According to GGA-PBE, GeNiPr (Pnma, #62) (remark: 4f levels left out) has a calculated band gap of 0.00 eV.

According to PBE0, Ag2F6LuRb (R3, #146) has a calculated band gap of 4.82 eV.

At the HSE level, marcasite-type ruthenium ditelluride shows a calculated band gap of 1.08 eV. Experiment gives RuTe2 (phase not stated) a band gap of 0.25 eV.

At the r²SCAN level, B2MoSiTi4 (I4/mcm, #140) shows a calculated band gap of 0.00 eV.

At the r²SCAN level, Ni2Co3O8 (R-3m) shows a calculated band gap of 0.00 eV.

At the HSEsol level, AlGeLiSe4 (I-4, #82) shows a calculated band gap of 2.71 eV.

According to r²SCANh, AgBaFSe (P4/nmm, #129) has a calculated band gap of 2.34 eV.

According to r²SCAN, Li2O2Pd (I4/mmm, #139) has a calculated band gap of 0.00 eV.

At the r²SCAN level, Sm2Th3O9 (I-4m2) (remark: 4f levels left out) shows a calculated band gap of 3.14 eV.

At the HSE level, K2Li2S4Ti (I-42m, #121) shows a calculated band gap of 3.76 eV.

According to HSEsol, Cl2CsTl (Fm-3m, #225) has a calculated band gap of 4.74 eV.

According to DD-RSH-CAM with spin-orbit coupling, RaAl2Se4 (I422) has a calculated band gap of 4.76 eV.

At the r²SCAN level, marcasite-type iron diselenide (Pnnm, #58) shows a calculated band gap of 0.79 eV. In the lab, it shows a band gap of 0.9 eV.

At the r²SCAN+rVV10 level, ReTaTe4 (Pc, #7) shows a calculated band gap of 0.74 eV.

At the r²SCAN level, Ba2FeMgO6 (Fm-3m, #225) shows a calculated band gap of 0.00 eV.

At the HSE level, ILiMn2Te2 (Cmc21, #36) shows a calculated band gap of 3.47 eV.

At the HSE level, Cl2HgO2Pb2 (C2/m, #12) shows a calculated band gap of 3.60 eV.

According to HSE, CsLiF2 (C2/c) has a calculated band gap of 8.54 eV.

At the HSE level, CuKTe (P4/nmm, #129) shows a calculated band gap of 1.76 eV.

At the r²SCAN+U level, kagome-staircase nickel orthovanadate shows a calculated band gap of 2.83 eV. In experiments on it, the band gap is 2.29 eV (Kagome staircase, single crystal, 300 K, optical absorption).

At the DD-r²SCANH level, alpha-eucryptite (LiAlSiO4) (R3) shows a calculated band gap of 9.55 eV.

At the DD-r²SCANH with spin-orbit coupling level, RaBa2Cl6 (Immm) shows a calculated band gap of 8.49 eV.

At the HSE level, Pb2MgTeO6 (R3) shows a calculated band gap of 4.06 eV.

At the r²SCAN level, PtSe2Tl2 (Pbam, #55) shows a calculated band gap of 0.06 eV.